Simulation summary

FeLiCl₄ in Cmmm, No. 65 by WC (remark: not the ground state) => formation enthalpy -1.1 eV per atom
half-Heusler NiTiSi, ε_[111] = -0.8%, uniaxial by DFT (PBE) (remark: without LO-TO splitting) => highest-frequency Γ mode without LO–TO splitting 334 1/cm
Ru₄CSi₃ in R3, No. 146 by DFT (r2SCAN) => formation enthalpy -0.2 eV per atom
TaKO₃ in Pm-3m, No. 221 by MACE-MPA-0 (machine-learned potential) => Voigt–Reuss–Hill shear modulus 112.1 GPa, Young's modulus E in the Hill approximation 277.0 GPa, second-order elastic constant C11 374.6 GPa, second-order elastic constant C12 74.67 GPa, second-order elastic constant C44 92.10 GPa, ν (Hill average) 0.236 [observed: shear modulus = 124 GPa, Young's modulus = 316 GPa, C11 = 434.4 GPa (cubic perovskite, single crystal, Brillouin scattering), C12 = 102.7 GPa (cubic perovskite, single crystal, Brillouin scattering), C44 = 109 GPa (at room temperature), Poisson's ratio = 0.27]
Al₂YLuO₆ in Imm2, No. 44, cell parameters taken from LaYAl₂O₆ by DFT (PBEsol) => frequency of the lowest Γ-point optical mode (negative values denote imaginary frequencies) 45.61 1/cm, average electronic part of the relative permittivity 4.253, mean long-wavelength refractive index 2.062
Sn₆O in P-31c, No. 163 by DFT (PBEsol) => density 7.501 g/cm3, ⟨dNN⟩ 2.482 angstrom, lattice parameter along the a axis 5.879 angstrom, unit-cell parameter c 10.77 angstrom, mean radius of the first coordination shell around the tin site 2.482 angstrom
Hf₂ZrPb₃O₉ in P4mm, No. 99 by DFT (r2SCAN) => calculated direct gap Eg,dir 3.101 eV
NiPt₂Fe₆Mn in P4mm, No. 99 by DFT (PBEsol) (remark: doubtful) => cell volume per atom 12 A^3/atom
Ti₂WHfO₈ in Cmmm, No. 65 by rSCAN (remark: doubtful: the run may have ended in a false, metastable or unconverged electronic or spin state) => average DOS within approximately ±0.4 eV of the Fermi level 0.468 states/eV per atom, spin polarization ratio near the Fermi energy 27.26 %, highest spin moment of any atom 0.287 μB
Cd₅S₄Se in R3m, No. 160 by DFT (PBEsol) => effective mass of electrons 0.10 m_e
In₃GaN₄ in P3m1, No. 156 by DFT (LDA) (remark: doubtful: the gap is so narrow that the bands may be crossed or inverted) => calculated direct gap Eg,dir 0.120 eV
NbZrPb₂O₆ in P4/mmm, No. 123, ε_[110] = +3%, uniaxial by DFT (PBEsol) => average DOS within approximately ±0.2 eV of the Fermi level 0.333 states/eV per atom, uniaxial stress σ (positive in tension) 4.190 GPa
AgIr₂Ta in Fm-3m, No. 225 by PET-OMat-S (machine-learned potential) => second-order elastic constant C11 219.6 GPa, second-order elastic constant C12 252.0 GPa, second-order elastic constant C44 134.7 GPa
Sn₄Au₂NiCo in P2/m, No. 10, under biaxial strain of +3% in the (100) plane by DFT (LDA) => average DOS within approximately ±0.2 eV of the Fermi level 0.536 states/eV per atom
AlSc₃N₄ in Pm, No. 6 by DFT (PBE) => lattice parameter along the a axis 4.524 angstrom, cell parameter along the b axis 3.579 angstrom, unit-cell parameter c 6.322 angstrom, density 3.534 g/cm3, ⟨dNN⟩ 2.042 angstrom, conventional-cell β 90.04 deg
AgSc₂SiN₄ in P-6m2, No. 187 by PET-MAD-S 1.6 (machine-learned potential) => cell volume per atom 12 A^3/atom
zinc-blende VN by DFT (r2SCAN) (remark: doubtful) => energy relative to the rock-salt phase 151.6 meV/atom
VLiO₂ in I4₁/amd, No. 141, ε_[110] = +2.4%, uniaxial by DFT (PBE) => average DOS within approximately ±0.4 eV of the Fermi level 0.527 states/eV per atom, highest spin moment of any atom 1.524 μB, strain-induced change in total energy 2.563 meV/atom, uniaxial stress σ (positive in tension) 3.874 GPa
NiCo₂Pd in Pmm2, No. 25 by PET-OMat-S (machine-learned potential) => cell volume per atom 12 A^3/atom
cubic PbCsBr₃, ε_[111] = -0.8%, uniaxial by DFT (PBE) => cell volume per atom 43 A^3/atom [observed: unstrained PbCsBr3 (Pm-3m): volume = 40.45 Å³/atom (diffraction)]
GeYSbSe4 in I-4m2 by DFT (PBE) => cell volume per atom 27 A^3/atom
Nb₂TaCN₂ in Immm, No. 71 by MACE-MPA-0 (machine-learned potential) => formation enthalpy -0.8 eV per atom
MoCrN₂ in Cm, No. 8 by DFT (PBE) (remark: doubtful: it includes the strain energy of another functional's geometry) => formation enthalpy -0.6 eV per atom
IrMoGe₂ in P2₁, No. 4, under biaxial strain of -0.8% in the (001) plane by DFT (PBEsol) => cell volume per atom 15 A^3/atom
InSc₃Y₃N₇ in R3m, No. 160, under biaxial strain of -0.75% in the (0001) plane by PET-OMat-S (machine-learned potential) => cell volume per atom 13 A^3/atom
Zn₂HgCdS₄ in Cm, No. 8 by PBE0@PBE => calculated direct gap Eg,dir 2.542 eV
NbYO₄ in P-4m2, No. 115 by vdW-DF => calculated band gap Eg 1.7 eV [observed: NbYO4 (monoclinic fergusonite, C2/c): band gap = 4.55 eV (powder, UV-vis diffuse reflectance)]
Bi3SbSe6 in R3m by GFN1-xTB (tight binding) (remark: without LO-TO splitting) => highest-frequency Γ mode without LO–TO splitting 240 1/cm
Sc3AlO6 in Cm, at 4 GPa by RPBE => cell volume per atom 12 A^3/atom
CuAuNa₄P₂ in C2/m, No. 12, under biaxial strain of -1.5% in the (100) plane by DFT (PBE) => maximum distance from P to its first-shell neighbors 2.416 angstrom, (100) out-of-plane strain 0.963 %
HgCdSTe in P3m1, No. 156, ε_biax = +1.6% in the (0001) plane, all other strains zero by revPBE => strain-induced change in total energy 3.826 meV/atom, average in-plane stress (tensile positive) 1.154 GPa
AlGaNP in Pmm2, No. 25, under biaxial strain of -1% in the (001) plane by DFT (PBEsol) (remark: doubtful) => average DOS within approximately ±0.2 eV of the Fermi level 0.054 states/eV per atom